DFT results

At the HISS level, Be4ZnCdSe6 (P1) shows a calculated Eg of 3.8 eV.
According to MACE-MPA-0 (machine-learned potential), Gd4O4SeS (C2/m) has a bulk modulus B0 of 110 GPa.
At the GGA-PBEsol level, TaRu3 (I4/mmm) shows a formation enthalpy of -0.1 eV/atom.
At the GGA-PBEsol level, ordered Ga0.5Al0.5N (R3m, No. 160) shows a lattice parameter a of 3.138 Å, a length of lattice vector c of 30.74 Å, a mass per unit volume of 4.740 g/cm3 and a mean NN distance of 1.910 Å.
Experimentally, FeAl (Pm-3m) has an ordered moment of 0 μB (for Fe). According to LDA+SOC, CsCl-type iron monoaluminide has a density of states within about 0.2 eV of the Fermi energy of 1.151 states/eV per atom, a maximum site-projected spin moment of 0.708 μ_B and a maximum absolute local orbital moment of 0.041 μ_B.
According to BEEF-vdW, CaCdCu4O6 (Pmm2, No. 25) has a formation enthalpy of -1.1 eV/atom.
At the r²SCAN level, Cu2ZnPbSe4 (I-4) (at 6 GPa) shows a lowest Γ-point phonon frequency excluding acoustic modes (imaginary reported as negative) of 47.95 cm^-1.
According to HSE, ZrCuGe2 (P4/nmm) has an average volume per atom of 16 Å³ per atom.
Experiment gives unstrained FeB (Pnma) a saturation moment per atom of 0.56 μB (extrapolated to 0 K). According to r²SCAN, FeB (iron monoboride) (Cmcm, No. 63) (under +6.75% shear between [100] and [001]) has a magnetic moment per atom of 1.0 μB/atom.
At the GGA-PBEsol level, antiperovskite Ca3SnO (Pm-3m) (+1.5% biaxial strain in the (110) plane) shows a calculated Eg of 0.0 eV.
According to mBEEF, ScBiO4 (C2/c) has a calculated Eg of 1.2 eV.
According to r²SCAN, La2Ir2Ni (Immm) (+3% biaxial strain in the (001) plane) has a lowest Γ-point phonon frequency excluding acoustic modes (imaginary reported as negative) of 60.53 cm^-1.
At the GGA-PBEsol level, Y4Al2O (I4/mmm, No. 139) (remark: doubtful: the average over energy may be far from the value at the Fermi level itself, and can even change the other way) shows a density of states within about 0.2 eV of the Fermi energy of 0.602 states/eV per atom.
According to GGA-PBEsol, MgHfSiO5 (Cc, No. 9) (pressure: 4 GPa) has a lowest Γ-point phonon frequency excluding acoustic modes (imaginary reported as negative) of 68.81 cm^-1, a mean high-frequency relative permittivity of 3.451 and a direction-averaged n(0) of 1.858.
According to BEEF-vdW, PdAgO2 (Pmmm, No. 47) (+2% (001) biaxial strain, out-of-plane dimension fixed) has a density of states within about 0.2 eV of the Fermi energy of 0.497 states/eV per atom, a Fermi-surface average of vF of 2.944 10⁵ m/s, an elastic strain energy of 6.854 meV per atom and a mean in-plane stress (negative in compression) of 3.878 GPa.
At the revTPSS level, MgAu2Sn (Pm, No. 6) shows a density of states within about 0.2 eV of the Fermi energy of 0.334 states/eV per atom and a Fermi-surface average of vF of 8.738 10⁵ m/s.
At the HSE06+D3(BJ) level, Sb2SSeTe (P2_1/m, No. 11) (+3% equibiaxial strain in (010)) shows an average volume per atom of 28 Å³ per atom.
At the BEEF-vdW level, MnTe2 (manganese ditelluride) (P-3m1, No. 164) (same cell size and shape as VTe2) (remark: doubtful: it relaxed to a cell whose proportions differ from the given one's by over 8%) shows a lowest Γ-point phonon frequency excluding acoustic modes (imaginary reported as negative) of 91.19 cm^-1.
According to PBEsol+SOC, PbCoCu2O4 (P4/mmm) has a density of states within about 0.2 eV of the Fermi energy of 0.569 states/eV per atom, a maximum site-projected spin moment of 1.355 μ_B and a maximum absolute local orbital moment of 0.089 μ_B.
At the GGA-PBEsol level, IrCu3 (P-6m2) (remark: without LO-TO splitting) shows a highest-frequency Γ mode without LO–TO splitting of 255 cm^-1.
At the TASK level, ordered NaIn0.5Al0.5S2 (I-4, No. 82) shows an electron effective mass of 0.66 m_0.
According to r²SCAN+rVV10, ordered HfS0.5Se1.5 (P-3m1, No. 164) has an electron effective mass of 0.47 m_0.
At the GGA-PBEsol level, Mo2RuNi (Pmm2) shows a bulk modulus B0 of 282 GPa.
According to evGW0@r²SCAN, SrLiSb (P-6m2) (on the lattice of SrLiBi) has a calculated Eg^dir of 1.891 eV.